Simulation summary

## MnCo₃ in P4/mmm, No. 123, +2% biaxial strain in the (001) plane, other dimensions held
DFT (PBE) results
mean density of states in a window of roughly ±0.2 eV centred on E_F: 1.009 states/eV per atom
avg. Fermi velocity v_F: 2.148 10⁵ m/s
near-E_F spin polarization: -64.44 %
maximum local spin moment: 3.219 μ_B
strain energy per atom: 11.05 meV/atom
average in-plane stress (tensile positive): 7.278 GPa
experiment: unstrained Co0.75Mn0.25 (alloy, Fm-3m): ordered moment 0.6 μB (for Co, average moment)

## rock-salt ZnS in Fm-3m
rev-vdW-DF2 results
avg. Fermi velocity v_F: 4.038 10⁵ m/s